1. (010)-oriented AuCuSn<sub>8</sub> surface in C222, film thickness 17.4 Å: DFT-r2SCAN theoretical energy gap 0.00 eV
2. α-Ti in P63/mmc: WC theoretical energy gap 0.00 eV [measured: band gap = 0 eV (a metal, no gap)]
3. (100)-oriented low-temperature LaIr<sub>2</sub>Si<sub>2</sub> surface, film thickness 8.3 Å: vdW-DF-cx theoretical energy gap 0.00 eV [measured: bulk LaIr2Si2 (P4/nmm): band gap = 0 eV (a metal, no gap)]
4. wurtzite indium monoarsenide: HSE03 theoretical energy gap 0.35 eV [measured: InAs (wurtzite, P63mc): band gap = 0.48 eV (nanostructure, 10 K, polarized photocurrent spectroscopy)]
5. CsKSe<sub>3</sub> in Cm: HSEsol theoretical energy gap 1.42 eV
6. MgCd<sub>2</sub>Zn<sub>3</sub>O<sub>6</sub> in P31m: r²SCAN+D3(BJ)-ATM theoretical energy gap 1.14 eV
7. Ge<sub>2</sub>Sb<sub>2</sub>Te<sub>5</sub> (GST225) in Cm: r²SCAN+rVV10 theoretical energy gap 0.00 eV [measured: Ge2Sb2Te5 (hexagonal, P-3m1): optical gap = 0.5 eV]
8. PtNiSi<sub>2</sub>, (010)-oriented film, around 11 Å in thickness, indices relative to the ordered structure's axes, outermost Si exchanged for Ge: DFT (LDA) theoretical energy gap 0.00 eV
9. La<sub>3</sub>ScGa<sub>2</sub>Te<sub>9</sub> in P31m: PBE0 theoretical energy gap 1.96 eV
10. zinc-blende GaAs in F-43m, (110) surface, 4.1 Å film: HSE06@PBE theoretical energy gap 2.14 eV [measured: bulk GaAs (F-43m): band gap = 1.43 eV (bulk)]
11. MoSSe in Pm, isolated sheet, 2 ML: PBE+rVV10L theoretical energy gap 0.92 eV [measured: MoSSe (P3m1): optical gap = 1.68 eV (film, 1 layer, photoluminescence)]
12. Se<sub>2</sub>S<sub>7</sub> in P1: HSE06@PBE theoretical energy gap 2.25 eV
13. CdZn2S2Se in F222: DFT-PBEsol theoretical energy gap 1.08 eV
14. AlGaCuO4 in Cm: DFT-r2SCAN theoretical energy gap 0.00 eV [measured: AlGaCuO4 (phase not stated): band gap = 1.87 eV]
15. HgZnSeTe in P3m1: DFT-HSE06 theoretical energy gap 0.20 eV
16. (010)-oriented NbIrSi surface in Pnma, film thickness 7.6 Å: DFT-PBEsol theoretical energy gap 0.00 eV